Calculations on Sc₂O₃ in R3m, #160 with RPBE yield a calculated minimum vertical band gap of 3.720 eV. Measurements on Sc2O3 (cubic, Ia-3) find a band gap of 6.0 eV.
With r2SCAN, we obtain for gamma-VH₂ in Fm-3m, #225 a volume of 6.1 Å³/atom. In the lab, it shows a volume of 6.49 Å³/atom (diffraction).